Benchmark for Mn3WO6 (R3)

Lattice constant c: calculated: r²SCAN 14.03 Å; HSE 14.1 Å; GGA-PBEsol 14.01 Å | lab: 14.059 Å (Ni3TeO6-type, 290 K, hexagonal setting, combined synchrotron X-ray and neutron powder Rietveld refinement)
Lattice constant a: calculated: r²SCAN 5.284 Å; GGA-PBEsol 5.204 Å; HSE 5.314 Å | lab: 5.323 Å (Ni3TeO6-type, 290 K, hexagonal setting, combined synchrotron X-ray and neutron powder Rietveld refinement)